According to revTPSS, HgCr2Se4 (#227) has an atomic volume of 22.4 A^3/atom.
According to r2SCAN+D3, eta-TiNi3 (#194) has a bulk modulus B of 223 GPa.
At the revPBE+D3 level, spinel CdCr2O4 (Fd-3m) shows an optical dielectric constant of 6.01. In experiments on it, the electronic permittivity is 4.6 (cubic spinel, single crystal, infrared reflectivity fit).
At the PBEsol level, BaV6O11 (#194) shows a spin magnetic moment μS on the vanadium atom of 1.08 Bohr magnetons.